Simulation summary

When trigonal indium gallium aluminum nitride (InGaAl₄N₆) in P3m1 is calculated with LAK, the theoretical widest gap in the density of states around EF is 1.962 eV and the theoretical gap between the highest occupied and lowest unoccupied levels is 1.962 eV.

We ran LAK on a neutral oxygen interstitial in cotunnite-type CaH₂ (simulation box of 48 atoms) and found that its theoretical widest gap in the density of states around EF is 3.831 eV and its theoretical gap between the highest occupied and lowest unoccupied levels is 3.831 eV.

We ran HSE06@PBE on beta-Li3PO4 in Pmn21 and found that its theoretical widest gap in the density of states around EF is 7.694 eV and its theoretical gap between the highest occupied and lowest unoccupied levels is 7.694 eV. In experiments on Li3PO4 (Pnma), the optical gap is 8.37 eV (single crystal, 78 K, optical absorption edge at K = 100 cm-1).

When a neutral missing scandium atom (site 2 of 2) in rhombohedral yttrium scandium aluminum nitride (Y₂ScAlN₄) in R3m (simulation box of 48 atoms) is calculated with DFT (PBE), the theoretical widest gap in the density of states around EF is 0.270 eV and the theoretical gap between the highest occupied and lowest unoccupied levels is 0.000 eV.

When GaAlS3 in P-1 is calculated with HSE06@PBE, the theoretical widest gap in the density of states around EF is 2.443 eV and the theoretical gap between the highest occupied and lowest unoccupied levels is 2.443 eV.

We ran HSEsol on an iridium atom occupying a bismuth lattice site in tetragonal bismuth fluoride (BiF₅) in I4/m (sublattice concentration 1/4) and found that its theoretical widest gap in the density of states around EF is 1.076 eV, its theoretical gap between the highest occupied and lowest unoccupied levels is 0.685 eV, its net spin magnetic moment per cell is 2.004 μ_B and its maximum spin magnetic moment on a single atom is 1.325 μ_B.

When 2H-GaAs is calculated with HSE06 hybrid DFT, the theoretical widest gap in the density of states around EF is 1.417 eV and the theoretical gap between the highest occupied and lowest unoccupied levels is 1.417 eV. Measurements on GaAs (F-43m) find a band gap of 1.42 eV (300 K, bulk).

We ran DFT (PBEsol) on a gallium atom occupying an aluminum lattice site (site 2 of 3) in triclinic sodium aluminum oxide (Na₇Al₃O₈) in P1̄ (sublattice concentration 1/6) and found that its theoretical widest gap in the density of states around EF is 2.765 eV and its theoretical gap between the highest occupied and lowest unoccupied levels is 2.765 eV.

When β-Li3N in P63/mmc is calculated with PBE+D3(BJ), the theoretical widest gap in the density of states around EF is 1.298 eV and the theoretical gap between the highest occupied and lowest unoccupied levels is 1.298 eV. In the lab, Li3N (P6/mmm) shows a band gap of 2.2 eV (300 K).

We ran PBEsol0 on orthorhombic barium titanium tin oxide (Ba₂TiSnO₆) in Amm2 and found that its theoretical widest gap in the density of states around EF is 4.579 eV and its theoretical gap between the highest occupied and lowest unoccupied levels is 4.579 eV.

We ran r2SCAN meta-GGA on Pb substituting for Al (4-fold site) in ScAl3C3 in P63/mmc (1 in 24) and found that its theoretical widest gap in the density of states around EF is 0.664 eV and its theoretical gap between the highest occupied and lowest unoccupied levels is 0.000 eV.

We ran PBE0 on monoclinic tin platinum sulfide (SnPtS₄) in C2/m and found that its theoretical widest gap in the density of states around EF is 2.379 eV and its theoretical gap between the highest occupied and lowest unoccupied levels is 2.379 eV.

When a neutral missing molybdenum atom in a sheet of molybdenum sulfide (MoS₂) (in-plane strain εxx = εyy = -2.4%, 36 atoms per cell) is calculated with GFN1-xTB (tight binding), the theoretical widest gap in the density of states around EF is 1.324 eV and the theoretical gap between the highest occupied and lowest unoccupied levels is 0.351 eV.

When a zinc atom occupying an aluminum lattice site in monoclinic scandium indium aluminum nitride (ScInAlN₃) in Cc (sublattice concentration 1/6) is calculated with DFT (PBE), the theoretical widest gap in the density of states around EF is 1.983 eV and the theoretical gap between the highest occupied and lowest unoccupied levels is 0.054 eV.

When rhombohedral KH₃F₄ in R3̄c is calculated with PW91, the theoretical widest gap in the density of states around EF is 7.376 eV and the theoretical gap between the highest occupied and lowest unoccupied levels is 7.376 eV.

When a neutral phosphorus interstitial in trigonal GaBP₂ in P3m1 (simulation box of 36 atoms) is calculated with DFT-LDA, the theoretical widest gap in the density of states around EF is 0.236 eV and the theoretical gap between the highest occupied and lowest unoccupied levels is 0.000 eV.

We ran HSE06@PBE on a neutral missing molybdenum atom (site 3 of 3) in monoclinic WMo₃S₃Te₅ in Cm (simulation box of 24 atoms) and found that its theoretical widest gap in the density of states around EF is 0.685 eV and its theoretical gap between the highest occupied and lowest unoccupied levels is 0.685 eV.

We ran PBEsol+D3(BJ) on a phosphorus atom occupying a tellurium lattice site (next to 1 Mg and 3 Zn) in trigonal magnesium zinc telluride (MgZn₂Te₃) in P3m1 (16.7% P-doped) and found that its theoretical widest gap in the density of states around EF is 0.943 eV and its theoretical gap between the highest occupied and lowest unoccupied levels is 0.000 eV.

When monoclinic Hg₂Zn₃S₄Se in Cm is calculated with HSE06@PBE, the theoretical widest gap in the density of states around EF is 1.507 eV and the theoretical gap between the highest occupied and lowest unoccupied levels is 1.507 eV.

We ran r2SCAN+D3(BJ) on a neutral In vacancy (site 1 of 4) in In2TeSe in Pmn21 (32-atom cell) and found that its theoretical widest gap in the density of states around EF is 0.768 eV and its theoretical gap between the highest occupied and lowest unoccupied levels is 0.000 eV.

When trigonal Cd₄Se₃Te in P3m1 is calculated with SCAN, the theoretical widest gap in the density of states around EF is 0.366 eV and the theoretical gap between the highest occupied and lowest unoccupied levels is 0.366 eV.

When tetragonal potassium niobium oxide (K₃NbO₈) in I4̄2m is calculated with optB86b-vdW, the theoretical widest gap in the density of states around EF is 2.776 eV and the theoretical gap between the highest occupied and lowest unoccupied levels is 2.776 eV.

When a 2D sheet of Bi₃SbTe₆ is calculated with DFT (PBE), the theoretical widest gap in the density of states around EF is 0.834 eV and the theoretical gap between the highest occupied and lowest unoccupied levels is 0.834 eV.

When a neutral Al vacancy (4-fold site) in theta-Al2O3 in C2/m (30-atom cell) is calculated with HSE06@PBE, the theoretical widest gap in the density of states around EF is 4.394 eV, the theoretical gap between the highest occupied and lowest unoccupied levels is 0.701 eV, the net spin magnetic moment per cell is 2.999 μ_B and the maximum spin magnetic moment on a single atom is 0.449 μ_B. When undoped Al2O3 (θ, C2/m) is measured, the band gap is 7.4 eV.